| Crystal | Space group | System | experiment | Functional | Average volume per atom [A^3/atom] |
|---|---|---|---|---|---|
| tetragonal Br2 Cd2 F5 Rb3 | I4/mmm, No. 139 | - | - | GGA-PBEsol | 21.5 |
| TiNiGe | Pnma | - | - | BEEF-vdW | 14.1 |
| K2PbF6 | P-3m1 | - | - | r2SCAN+rVV10 | 15.4 |
| Na2PdCl6 | P21/c | - | - | HSE06+D3 | 21.9 |
| CsLiO | P4/nmm | - | - | r2SCAN+rVV10 | 17.5 |
| tetragonal Br4 Ca1 Cs2 | I4/mmm, No. 139 | - | - | r2SCAN+rVV10 | 40.3 |
| hexagonal Rh3 Si2 Th1 | P6/mmm, No. 191 | - | - | r2SCAN+rVV10 | 16.3 |
| hexagonal Au1 La1 Pb1 | P6̄2m, No. 189 | ISPIN = 1 | - | r2SCAN meta-GGA | 27.1 |
| tetragonal As2 K1 W2 | I4/mmm, No. 139 | - | - | r2SCAN meta-GGA | 22.4 |
| orthorhombic B3 O7 Sc1 Sr1 | Cmme, No. 67 | - | - | r2SCAN meta-GGA | 9.6 |
| monoclinic Ba1 Ge1 In2 Te6 | C2/m, No. 12 | - | - | r2SCAN+rVV10 | 37.6 |
| alpha-B | R3̄m, No. 166 | - | volume = 7.32 Å³/atom (diffraction) | r2SCAN meta-GGA | 7.2 |
| tetragonal C2 Rh1 Th2 | I4/mmm, No. 139 | - | - | r2SCAN meta-GGA | 17.9 |
| hexagonal Bi1 F6 Pb1 Rb1 | P6̄, No. 174 | - | - | r2SCAN meta-GGA | 15.6 |
| Sr₃Sc₂Ge₃O₁₂ garnet | - | - | - | r2SCAN meta-GGA | 13.1 |
| tetragonal KSbF₆ | P4₂/mcm, No. 132 | - | - | r2SCAN meta-GGA | 16.6 |
| hexagonal Bi1 Cu1 Te2 | P6₃mc, No. 186 | - | - | r2SCAN+rVV10 | 29.1 |
| triclinic Cr1 O9 Se1 U1 | P1̄, No. 2 | - | - | r2SCAN+rVV10 | 15.1 |
| NaLaO2 | R-3m | - | - | r2SCAN meta-GGA | 16.0 |
| hexagonal Mo5 N8 Si2 | P6̄m2, No. 187 | - | - | r2SCAN meta-GGA | 10.6 |
| CuCr2O7 | P-1 | - | - | r2SCAN+U | 15.4 |
| half-Heusler TiIrAs | - | - | - | r2SCAN+rVV10 | 17.0 |
| Ba2Ni3 | P-3m1 | - | - | GGA-PBEsol | 26.7 |
| orthorhombic Al4 C1 O4 | Cmc2₁, No. 36 | - | volume = 12.46 Å³/atom (diffraction) | r2SCAN meta-GGA | 12.4 |
| AcRu4B4 | P42/n | - | - | r2SCAN meta-GGA | 13.0 |
| Hf2Al | I4/mcm | - | - | r2SCAN meta-GGA | 20.2 |
| beta-GaSe | P6₃/mmc, No. 194 | - | volume = 24.13 Å³/atom (diffraction) | HSE06+D3 | 23.7 |
| monoclinic Cu2 Pt13 Zn5 | P2/m, No. 10 | - | - | r2SCAN meta-GGA | 14.4 |
| trigonal S1 Se1 Ta1 | P3m1, No. 156 | - | - | rev-vdW-DF2 | 20.8 |
| TbRu2Si2 | I4/mmm | - | volume = 16.22 Å³/atom (diffraction) | r2SCAN meta-GGA | 16.6 |
| Sr2LuSbO6 | C2/m | - | - | r2SCAN meta-GGA | 13.8 |
| CsCl-type LaTl | - | - | volume = 30.49 Å³/atom (diffraction) | GGA-PBE | 31.9 |